According to DFT-PBEsol, Pt₇Ge₂Si₂ (P3m1, trigonal) has a density of electronic states g(E) within roughly 0.4 eV on either side of the Fermi level of 0.260 states/eV per atom. According to GFN1-xTB (tight binding), CoNb₃S₆ (P6₃22, hexagonal) (-3% (0001) biaxial strain) has a density of electronic states g(E) within roughly 0.4 eV on either side of the Fermi level of 0.715 states/eV per atom, an energy relative to the unstrained structure of 11.34 meV per atom and an average of the two in-plane principal stresses (tension taken as positive) of -4.475 GPa. According to SCAN, Ti₂Co₂GeSi (P6̄, hexagonal) has a density of electronic states g(E) within roughly 0.4 eV on either side of the Fermi level of 0.670 states/eV per atom. According to DFT-PBE, MnS₂ (Fd3̄m, cubic) has a density of electronic states g(E) within roughly 0.4 eV on either side of the Fermi level of 0.292 states/eV per atom, a spin polarisation near the Fermi level of -12.94 %, a polycrystalline shear modulus in the Voigt-Reuss-Hill approximation of 22.43 GPa, a Hill-averaged Young's modulus of 57.34 GPa, a C11 of 68.17 GPa and a C12 of 30.47 GPa. According to DFT (LDA), MnFe2CoNi8 (Pmmm) has a density of electronic states g(E) within roughly 0.4 eV on either side of the Fermi level of 0.993 states/eV per atom, a spin polarisation near the Fermi level of -17.38 % and a highest spin moment of any atom of 2.901 μ_B. At the DFT-PBE level, TiMo₂Ni₉ (R3m, rhombohedral) (-1% axial strain in the [0001] direction) shows a density of electronic states g(E) within roughly 0.4 eV on either side of the Fermi level of 0.900 states/eV per atom. At the DFT (LDA) level, VSnSe₄ (P2/m, monoclinic) shows a density of electronic states g(E) within roughly 0.4 eV on either side of the Fermi level of 0.579 states/eV per atom and a highest spin moment of any atom of 0.585 μ_B. In the lab, unstrained NiCr2O4 (Fddd) shows an ordered moment of 1.83 μB (for Ni, 2 K, neutron powder diffraction). At the DFT-r2SCAN level, NiCr₂O₄ (Fd3̄m, cubic) (+1.5% (001) biaxial strain) shows a density of electronic states g(E) within roughly 0.4 eV on either side of the Fermi level of 0.355 states/eV per atom, a spin polarisation near the Fermi level of 100 %, a highest spin moment of any atom of 2.839 μ_B, an energy relative to the unstrained structure of -8.228 meV per atom and an average of the two in-plane principal stresses (tension taken as positive) of 0.377 GPa. At the DFT-PBE level, WMo₂N₃ (C2/m, monoclinic) (C2/m ordering, 33% unlike pairs) shows a density of electronic states g(E) within roughly 0.4 eV on either side of the Fermi level of 0.470 states/eV per atom and an energy relative to the C2/m ordering with 50% unlike pairs of 0.835 meV per atom. According to DFT-PBEsol, YFe₄Al₈ (I4/mmm, tetragonal) (biaxially strained by +1.6% in the (001) plane, cell otherwise fixed) has a density of electronic states g(E) within roughly 0.4 eV on either side of the Fermi level of 0.574 states/eV per atom, a spin polarisation near the Fermi level of -30.74 %, a highest spin moment of any atom of 1.455 μ_B and an average of the two in-plane principal stresses (tension taken as positive) of 4.934 GPa. At the DFT-PBEsol level, Au5CuSn6 (P-3m1) (-0.8% biaxial strain in the (0001) plane) shows a density of electronic states g(E) within roughly 0.4 eV on either side of the Fermi level of 0.331 states/eV per atom, an energy relative to the unstrained structure of 1.454 meV per atom and an average of the two in-plane principal stresses (tension taken as positive) of -1.332 GPa. At the DFT-PBE level, In₂GaAlO₄ (P3̄1m, trigonal) (biaxially strained by -1.5% in the (0001) plane, cell otherwise fixed) (remark: doubtful) shows a density of electronic states g(E) within roughly 0.4 eV on either side of the Fermi level of 0.036 states/eV per atom. At the DFT-PBEsol level, Nb₂MoVO₈ (Pm, monoclinic) shows a density of electronic states g(E) within roughly 0.4 eV on either side of the Fermi level of 0.519 states/eV per atom and a spin polarisation near the Fermi level of 17.94 %. According to rVV10, Hf2Si4C5 (R-3m) has a density of electronic states g(E) within roughly 0.4 eV on either side of the Fermi level of 0.198 states/eV per atom. According to DFT-PBE, Al₃B₅As₈ (Pm, monoclinic) has a density of electronic states g(E) within roughly 0.4 eV on either side of the Fermi level of 0.212 states/eV per atom. According to DFT-PBE, MoCrSb₄ (P2, monoclinic) has a density of electronic states g(E) within roughly 0.4 eV on either side of the Fermi level of 0.646 states/eV per atom and a highest spin moment of any atom of 2.779 μ_B. According to DFT-PBE, PtSe₂ (Pa3̄, cubic) (at 3 GPa) has a density of electronic states g(E) within roughly 0.4 eV on either side of the Fermi level of 0.608 states/eV per atom. According to DFT-r2SCAN, HfTaMoC₃ (P3̄m1, trigonal) (-0.75% axial strain in the [112̄0] direction) has a density of electronic states g(E) within roughly 0.4 eV on either side of the Fermi level of 0.333 states/eV per atom, an energy relative to the unstrained structure of 1.018 meV per atom and a uniaxial normal stress (compression negative) of -3.685 GPa. According to DFT (LDA), α-MoB2 (P6/mmm) has a density of electronic states g(E) within roughly 0.4 eV on either side of the Fermi level of 0.490 states/eV per atom. At the r2SCAN+D3(BJ)+SOC level, CsOs2O6 (Fd-3m) shows a density of electronic states g(E) within roughly 0.4 eV on either side of the Fermi level of 0.562 states/eV per atom. According to RPBE, TaSiC₂ (P3m1, trigonal) (P3m1 ordering, 38% unlike pairs) has a density of electronic states g(E) within roughly 0.4 eV on either side of the Fermi level of 0.308 states/eV per atom. At the DFT (LDA) level, Si₁₁C (Pm, monoclinic) (+1% (001) biaxial strain) shows a density of electronic states g(E) within roughly 0.4 eV on either side of the Fermi level of 0.061 states/eV per atom. At the DFT-PBE level, HfNbC2 (Fd-3m) shows a density of electronic states g(E) within roughly 0.4 eV on either side of the Fermi level of 0.304 states/eV per atom and a relative energy vs. R3̄m ordering of -0.555 meV per atom. According to DFT-PBE, Y3Ni13B2 (P6/mmm) has a density of electronic states g(E) within roughly 0.4 eV on either side of the Fermi level of 0.772 states/eV per atom, a spin polarisation near the Fermi level of -12.66 % and a highest spin moment of any atom of 0.224 μ_B.